DFT results

* LiO2Br (space group P42/ncm), +1.2% biaxial strain in the (001) plane: DD-RSH-CAM calculated smallest direct gap 5.075 eV
* Bi2Se2Te (space group R3m): evGW0@r2SCAN calculated smallest direct gap 0.729 eV; vs expt.: Bi2Se2Te (alloy, R-3m): band gap = 0.25 eV (ARPES at 10-80 K)